First-principles data

formula  symmetry  system  method  calculated direct band gap [eV]  measured
NaNCO  R3m  -  HSE06  6.171  -
antifluorite Na2S  Fm-3m  -  HSE06@PBE  3.498  -
SrMg2Sb2  P-3m1  -  PBE0@PBE  2.767  -
zincblende zinc(II) selenide  F-43m  biaxially strained by +1% in the (111) plane  HSEsol  2.252  unstrained ZnSe (F-43m): band gap = 2.6 eV (300 K)
2H-SnS2  P-3m1  -1% biaxial strain in the (0001) plane  GW (G0W0@PBE)  2.585  unstrained SnS2 (CdI2 type, P-3m1): smallest direct gap = 2.88 eV (single crystal, forbidden direct transitions, optical absorption)
3C-silicon carbide  -  at 2 GPa  GW (G0W0@PBE)  5.638  SiC (3C, F-43m) at ambient pressure: smallest direct gap = 6.0 eV (298 K)
In1 Na1 Se2  R-3m  -  HSE06@PBE  2.071  -
sodium hexafluoroantimonate(V) (NaSbF6)  Fm-3m  at 10 GPa  PBE0@PBE  9.013  -
CuPt-ordered In0.5Al0.5P  -  -  HSE06@PBE  2.406  In0.5Al0.5P (alloy, F-43m): smallest direct gap = 2.61 eV (film, 6e+17 carriers per cm³, p-type cladding layer in laser structure, photoreflectance)
cubic boron arsenide  F-43m  biaxially strained by +3% in the (001) plane  PBEsol  2.735  unstrained BAs (zinc blende, F-43m): smallest direct gap = 4.12 eV (300 K, spectroscopic ellipsometry)
rocksalt cesium hydride  -  -  LDA+SOC  1.856  band gap = 4.4 eV (at zero pressure)
α-B  R-3m  at 10 GPa  PBE  1.550  B (amorphous): smallest direct gap = 2.08 eV (298 K, onset of direct absorption, tentative assignment, 0.37 um film, optical absorption)
Cd2 Hg1 S3  Imm2  -  HSE06@PBE  1.445  -
Mg1 Se3 Zn2  I-4m2  -  PBEsol  1.569  -
B3 aluminium phosphide  -  +2.4% [001] uniaxial strain  GW (G0W0@PBE)  4.080  unstrained AlP (cubic, F-43m): smallest direct gap = 3.6 eV (4.2 K, at Γ point)
Hf1 Pt1 Si1  F-43m  biaxially strained by +0.75% in the (111) plane  GW (G0W0@PBE)  2.543  -
cubic caesium calcium bromide  -  -  PBE  4.630  -
half-Heusler lithium zinc arsenide  F-43m  at 8 GPa  HSE06@PBE  2.174  LiZnAs (F-43m) at ambient pressure: band gap = 1.51 eV (300 K, optical absorption edge)
NaCl-type strontium selenide  -  biaxially strained by -3.6% in the (001) plane  HSE06  3.456  unstrained SrSe (NaCl structure, Fm-3m): smallest direct gap = 4.47 eV (2 K, at X)
KTaO3  Pm-3m  +1.2% biaxial strain in the (001) plane  GW (G0W0@PBE)  4.028  unstrained KTaO3 (Pm-3m): smallest direct gap = 4.35 eV (single crystal, spectroscopic ellipsometry)
P2 Sr1 Zn2  P-3m1  -  HSEsol  1.772  smallest direct gap = 1.89 eV (powder, diffuse reflectance)
ordered Ge0.5Si0.5C  P-4m2  biaxially strained by +2% in the (100) plane  mBJ  2.442  -
C2 Pt1 Rb2  P-3m1  cell parameters taken from Cs2PtC2  HSE06@PBE  1.689  -
Be2 Mg1 N2  P-3m1  -  PBEsol  4.960  -